AuCa3N [Pnma, No. 62] by r2SCAN -> average volume per atom 22.2 A^3/atom; vs observed: AuCa3N (Pm-3m): volume 22.42 Å³/atom (diffraction)
Cd8WGe7P16 [I-4, No. 82] by r2SCANh -> average volume per atom 22.4 A^3/atom
Hf3Co8Cu [R3m] by r2SCAN -> average volume per atom 13.1 A^3/atom
LuPdAl [P-62m] by r2SCAN -> average volume per atom 19.0 A^3/atom
Sc5Te [P4/mmm, No. 123] by r2SCAN -> average volume per atom 24.1 A^3/atom
α-Al2O3 [R-3c] by rev-vdW-DF2 -> average volume per atom 8.7 A^3/atom; vs observed: volume 8.47 Å³/atom (300 K, diffraction)
Ga2InN3 [P63mc, No. 186] by r2SCAN -> average volume per atom 12.7 A^3/atom
PdSc6Te2 [P-62m, No. 189] by r2SCAN -> average volume per atom 22.2 A^3/atom